Simulation summary

compound, space group, case, method, remark, calculated VBM–CBM gap [eV], expt.
diindium selenide, C2/m, -, HSE06 hybrid DFT, -, 0.00, -
ZrTiSe₂S₂, P2/m, -, r2SCAN+D3(BJ), doubtful: the gap is so narrow that the bands may be crossed or inverted, 0.03, -
chalcopyrite silver thioaluminate, I-42d, at a pressure of 1 GPa, HSE06 hybrid DFT, -, 2.90, "AgAlS2 (I-42d) at ambient pressure: band gap = 3.13 eV (single crystal, room-temperature gap)"
Cd₃ZnO₄, Pm, -, HSE06 hybrid DFT, -, 1.08, "Cd3ZnO4 (alloy, Fm-3m): optical gap = 2.8 eV"
Sr₂TeI₂, R-3m, -, HSE06 hybrid DFT, -, 3.59, -
CsCl-type RhZn, -, -, PBEsol+DMFT, -, 0.00, -
GaAl₃N₂P₂, Pm, "uniaxially strained by +4.5% along [001], zero transverse strain", HSE06 hybrid DFT, -, 1.24, -
PdPbF₆, R-3, -2% (0001) biaxial strain, HSE06 hybrid DFT, doubtful: it relaxed to a cell whose proportions differ from the given one's by over 8%, 3.73, -
Ba₂OBrI, C2/m, -, Hartree-Fock, -, 10.72, -
AlB2-type ScB2, P6/mmm, +3% uniaxial strain along [0001], r2SCAN meta-GGA, -, 0.00, "unstrained ScB2 (P6/mmm): band gap = 0 eV (a metal, no gap)"
Mg2ZrO4, Imma, -, HISS+SOC, -, 6.37, -
HgZn₅S₄Te₂, R3, -, GLLB-SC, -, 1.28, -